formula, symmetry, case, functional, remark, result, measured
calcium tungstate, P2/c, +0.8% biaxial strain in the (100) plane, DD-RSH-CAM, -, theoretical energy gap 6.49 eV, -
InGa₅N₄As₂, P1, -, GGA-PBEsol, -, electronic DOS in a window of about ±0.4 eV centered on the Fermi energy 0.051 states/eV per atom, -
Pb₂SnS₂Te, P3̄m1, -, SCAN, -, theoretical energy gap 0.36 eV, -
La₂Ag₂SiZn, P3m1, -, PET-OMat-S (machine-learned potential), -, lowest zone-center optical phonon frequency (negative if imaginary) 21.43 cm-1, -
BaSrMgMoO₆, F4̄3m, -, HSE, -, ΔHf -2.66 eV atom⁻¹, -
B1 barium selenide, -, -, r²SCAN, -, mass per unit volume 4.890 g/cc; average distance from each atom to its closest neighbor 3.324 Å; lattice parameter a 6.648 Å; average distance d_avg from Ba to the 6 nearest atoms 3.324 Å, "density = 5.02 g/cm³ (B1), a = 6.62 Å (rock-salt)"
Ta₂WMo, P4mm, -, DFT-LDA, -, theoretical energy gap 0.00 eV, -
B2 iron monosilicide, -, +2% biaxial strain in the (110) plane, r²SCAN, without LO-TO splitting, highest Γ-point phonon frequency 358 cm-1, "unstrained FeSi (cubic B20, P213): highest zone-centre phonon = 436 cm⁻¹ (Raman scattering)"
YLuH₄, P4/mmm, 1 + 1 superlattice, r2SCAN+D3(BJ)-ATM, -, ρλ along the c-axis 14.98 10⁻¹⁶ Ω m², -
Cd₃HgSTe₃, P3m1, -1% uniaxial strain along [11-20], DFT-LDA, -, V/N 30.8 A^3/atom, -
CaNi3Al2, P6/mmm, -, r²SCAN, -, lattice parameter a 5.239 Å; c lattice constant 3.757 Å; mass per unit volume 5.022 g/cc; average distance from each atom to its closest neighbor 2.514 Å; shortest center-to-vertex distance in the Ni coordination polyhedron 2.412 Å; distance from nickel to the furthest atom in its first coordination sphere 2.620 Å, -
Mg₄YSc₃Ir₂, Amm2, -, vdW-DF-cx, -, theoretical energy gap 0.00 eV, -
Ag₂ZnGeS₂Te₂, Fmm2, -, LAK, -, theoretical energy gap 0.00 eV, -
V₄AuSiC₂, P6̄m2, -, HSE, -, ΔHf -0.55 eV atom⁻¹, -
Ti₃Mo₃Ge₂Si, P6̄2m, -, r²SCAN, -, lattice parameter a 6.993 Å; c lattice constant 3.273 Å; mass per unit volume 7.245 g/cc; average distance from each atom to its closest neighbor 2.562 Å; average distance d_avg from Mo to the 4 nearest atoms 2.536 Å, -
Hf₂ZrMoSe₈, C2/m, -, HSE, not the ground state; doubtful: it includes the strain energy of another functional's geometry, ΔHf -1.22 eV atom⁻¹, -
TaRuGe, P-6m2, -, SG4, -, V/N 15.1 A^3/atom, -
ScSnSbTe₄, R3m, -1% uniaxial strain along [0001], HSE, -, theoretical energy gap 0.59 eV, -
infinite-layer SrCuO₂, -, +6.75% shear strain between [110] and [001], HSE, without LO-TO splitting, highest Γ-point phonon frequency 510 cm-1, "unstrained SrCuO2 (Cmcm): highest zone-centre phonon = 580 cm⁻¹ (single crystal, polarized far-infrared reflectivity fit)"
SiBr2Cl, C2/m, at 2 GPa, HSE06+D3, without LO-TO splitting, highest Γ-point phonon frequency 608 cm-1, -
Sc₅Au, C2/m, -, r²SCAN, -, avg. NN distance at the Au site (8 neighbors) 2.891 Å, -
NbVRh₂Pt₂Zn₂, C222, -, AM05, -, magnetic moment per atom 0.06 Bohr magnetons per atom, -
In₅N₃Sb₂, R3̄m, -, PET-OMat-S (machine-learned potential), -, ΔHf 0.25 eV atom⁻¹, -
Rb2TlPO4, Imm2, -, GGA-PBEsol, -, ΔHf -1.98 eV atom⁻¹, -
SnPbGe2, P3m1, -, GGA-PBEsol, -, V/N 30.1 A^3/atom, -
CdSnS2, P4/mmm, on the lattice of CdPbS2, HSEsol, -, theoretical energy gap 0.00 eV, -
indium sulfide, C2/m, -, r²SCAN, -, lattice parameter a 6.572 Å; lattice parameter b 11.39 Å; c lattice constant 6.594 Å; mass per unit volume 4.662 g/cc; average distance from each atom to its closest neighbor 2.579 Å; conventional-cell β 109.8 °, In2S3 (I41/amd): density = 4.63 g/cm³
Li2PbF6, P-31m, -, DFT-LDA, -, theoretical energy gap 2.85 eV, -
Zn₂SnS₂Se, P3m1, -, DFT-LDA, -, mh* (harmonic average over directions) 0.259 m0, -
Sr4Br7Cl, Pm, -, HSE, -, ΔHf -2.42 eV atom⁻¹, -
ZrMg₂Ga, I4/mmm, on the lattice of ZrIn2Ga, GGA-PBEsol, -, lowest zone-center optical phonon frequency (negative if imaginary) 109.5 cm-1, -
Cu₂Si, P6̄2m, -, r²SCAN, -, V/N 12.0 A^3/atom, -